formula, space group, system, experiment, functional, remark, result
GeSe₂Sr, "Cm, monoclinic", -, -, PET-OMAD-S (machine-learned potential), -, min. optical phonon freq. at Γ (imag. as negative) -28.34 1/cm
CuHgNaSe₄Sn, "I-4, tetragonal", +2.4% (110) biaxial strain, -, DFT (r2SCAN), without LO-TO splitting, ω_max(Γ) 214 1/cm
beta-tungsten monoboride, -, -2.4% [010] uniaxial strain, unstrained WB (I41/amd): volume 10.27 Å³/atom (diffraction), hybrid DFT (HSE06), -, cell volume per atom 10.2 Å^3/atom
CMoV, "P2/m, monoclinic", -, -, OFR2, -, cell volume per atom 11.6 Å^3/atom
BiSbSeTe₂, "P2/m, monoclinic", -1.5% [010] uniaxial strain, -, HSE06+D3(BJ), -, calculated bandgap 0.21 eV
BPt₂, "P6₃/mmc, hexagonal", -, -, vdW-DF3-opt2, -, cell volume per atom 12.8 Å^3/atom
Al₂Ti₃Zn, "Cmmm, orthorhombic", -, -, TM, -, calculated bandgap 0.00 eV
GaLiSTe, "Cc, monoclinic", -, -, DFT (PBEsol), -, ε(0) 9.6
Br₆CaCsLa, "P312, trigonal", -, -, DSH, -, calculated smallest direct gap 7.947 eV
Cl₂CuO₂Sn₂, "C2/m, monoclinic", -, -, r²SCAN+rVV10, without LO-TO splitting, ω_max(Γ) 524 1/cm
CoNiZn₂, "P4/mmm, tetragonal", -, -, DFT (PBEsol), without LO-TO splitting, ω_max(Γ) 292 1/cm
Mo₂N₄RuTi, "P-3m1, trigonal", -, -, SevenNet-0 (machine-learned potential), -, formation energy -0.49 eV atom⁻¹
Ge₂PtZr, "P4/nmm, tetragonal", -, -, DFT (PBEsol), -, formation energy -0.71 eV atom⁻¹
Cs2CaS2O8, R-3m, -, -, DFT (LDA), -, formation energy -2.38 eV atom⁻¹
Al₅NiPt₄, "P4/mmm, tetragonal", -, -, hybrid DFT (HSE06), -, calculated bandgap 0.00 eV
Al2B3N5, I-4m2, at 5 GPa, -, hybrid DFT (HSE06), -, calculated bandgap 3.74 eV
zinc-blende mercury selenide, "F-43m, cubic", -1.5% axial strain along [111] at fixed cross-section, -, PBEsol+D3(BJ), -, min. optical phonon freq. at Γ (imag. as negative) 140.2 1/cm
AlBa₃In₃Pt₃Zn₂, "Cm, monoclinic", -, -, SG4, -, DOS near E_F (about ±0.4 eV) 0.578 states/eV per atom
Ge₃In₂O₁₂Rb₂Si, "P1, triclinic", -, -, DFT (r2SCAN), -, min. optical phonon freq. at Γ (imag. as negative) 60.38 1/cm; mean clamped-ion dielectric constant 3.239; directionally averaged long-wavelength refractive index 1.800
GaSbO4, P21/c, -, -, DFT (r2SCAN), -, CBM effective mass 0.26 m_0
Cl₄HgPbTl₂, "C2/m, monoclinic", -, -, optB88-vdW, doubtful: it includes the strain energy of another functional's geometry, formation energy -1.11 eV atom⁻¹
CdMgSe₃Zn, "P1, triclinic", -, -, DFT (r2SCAN), -, min. optical phonon freq. at Γ (imag. as negative) 43.76 1/cm
WC-type zirconium monotelluride, -, +2.4% (10-10) biaxial strain, -, hybrid DFT (HSE06), without LO-TO splitting, ω_max(Γ) 202 1/cm
IrRbS₂, "R3m, rhombohedral", -, -, DFT (r2SCAN), -, CBM effective mass 0.44 m_0
Al₄GaSb₅, "I-4, tetragonal", -, -, DFT (PBEsol), -, directionally averaged hole effective mass (harmonic mean) 0.149 m_0; isotropic shear modulus μ (Hill approximation) 29.41 GPa; Hill-averaged Young's modulus 74.54 GPa; C11 86.85 GPa; C12 33.65 GPa
Ca4GeAs, P4/mmm, -, -, BEEF-vdW, without LO-TO splitting, ω_max(Γ) 197 1/cm
AlGa₄InSb₆, "P3m1, trigonal", -4.5% [11-20] uniaxial strain, -, DFT (r2SCAN), -, min. optical phonon freq. at Γ (imag. as negative) 26.95 1/cm
Li3AsO4, I-42m, -, -, DFT (r2SCAN), doubtful, directionally averaged hole effective mass (harmonic mean) 6.887 m_0
Cs2K2Cd4AsP3, Cm, -, -, BLYP+D3(BJ), -, calculated bandgap 0.15 eV
BrClO₆Tl₂, "R3m, rhombohedral", -, -, BEEF-vdW, -, cell volume per atom 20.6 Å^3/atom
Br₃CsF₆Rb₂, "C2/m, monoclinic", -, -, mBEEF, -, cell volume per atom 28.8 Å^3/atom
xenon, "P6₃/mmc, hexagonal", at 3 GPa, -, HSE06+D3, -, volume change -37.13 %